Computed values

At the HSE06+D3 level, 3R-WS2 [R3m] (+1.5% shear strain between [1-100] and [11-20]) shows a computed direct band gap of 2.426 eV, a directionally averaged hole effective mass (harmonic mean) of 0.651 m_0, an E_strain of 1.065 meV atom⁻¹ and a τ of 1.552 GPa. As measured, WS2 (single layer, P63/mmc) has a hole mass of 0.4 m_e (monolayer, film, 110 K, ARPES). As measured, unstrained WS2 (3R, R3m) has a smallest direct gap of 2.06 eV (77 K, A exciton transition energy, exciton binding not added).
At the PBEsol+D3 level, CsCl-type strontium oxide (P = 20 GPa) (remark: doubtful) shows a directionally averaged hole effective mass (harmonic mean) of 0.693 m_0.